triarsenic acid (H5As3O10) (P-1, no. 2) | r2SCAN+rVV10 | E_hull: 0.0 meV per atom | atomization energy per atom: 3.94 eV atom⁻¹ | ρ: 3.63 g/cm^3
PtTeSe (P3m1, no. 156) | r2SCAN+rVV10 | volume-specific absorption cross-section σ_abs/V of a small sphere in H₂O (400–700 nm): 12 μm²/μm³ | volume-specific absorption cross-section σ_abs/V of a small sphere in H₂O (700–1350 nm): 4.1 μm²/μm³
SnBaNa2O4 (I-42m, no. 121) | r2SCAN | valence-band hole effective mass within the ab plane: 5.1 m_e | m_h* along c: 1.4 m_e
CaZn2N2 (P-3m1) | HSE06 | calculated E_g: 1.89 eV; vs lab value: band gap 1.9 eV (crystalline CaZn2N2, powder, 300 K, optical absorption)